Simulation summary

| formula | space group | case | theory | n_BSE(589 nm) | experiment |
|---|---|---|---|---|---|
| LiNbO3-type ZnSnO3 | R3c | - | HSE06+BSE | 2.124 | - |
| rhombohedral ordered ZnGa0.5Al1.5O4 | R-3m | - | HSE06+BSE | 1.882 | - |
| monoclinic ordered In0.25Al0.75N | Pm | (010) biaxial strain, ε∥ = +2%, ε⊥ = 0 | HSE06+BSE | 2.386 | - |
| orthorhombic ordered Mg0.75Zn0.25O | Pmmm | - | HSE06+BSE | 1.917 | - |
| wurtzite BN | - | under uniaxial strain of -3% in the [11-20] direction | G0W0+BSE | 2.185 | unstrained BN (zincblende, F-43m): refractive index = 2.117 (visible range) |
| monoclinic ScInGe2O7 | C2 | in the YScGe2O7 lattice | HSE06+BSE | 2.047 | - |
| tetragonal ZrPbO4 (zirconium lead oxide) | I4_1/a | - | HSE06+BSE | 2.631 | - |
| rhombohedral Ba2BiTaO6 (barium bismuth tantalum oxide) | R-3 | - | HSE06+BSE | 2.451 | - |
| cubic ordered SrBr0.25Cl1.75 | P-43m | - | HSE06+BSE | 1.882 | - |
| PbAl2S4 | I422 | - | G0W0+BSE | 2.885 | - |
| trigonal AlBN2 | P3m1 | +2.25% shear deformation between [11-20] and [1-100] | HSE06+BSE | 2.283 | - |
| NaAlAsH | P63mc | - | G0W0+BSE | 2.804 | - |
| Lu5YO9 | P3m1 | on the lattice of La5YO9 | HSE06+BSE | 2.192 | - |
| rhombohedral YAuO2 (yttrium gold oxide) | R-3m | - | HSE06+BSE | 2.615 | - |
| tetragonal LiGaO2 (lithium gallium oxide) | I-42d | - | HSE06+BSE | 1.904 | LiGaO2 (Pna21): refractive index = 1.7653 (single crystal, at 580 nm, greatest principal value) |
| c-BP | - | biaxial ε∥ = -3.6%, (111) plane | G0W0+BSE | 3.211 | unstrained BP (F-43m): refractive index = 2.98 (single crystal, Brewster angle at 778 nm) |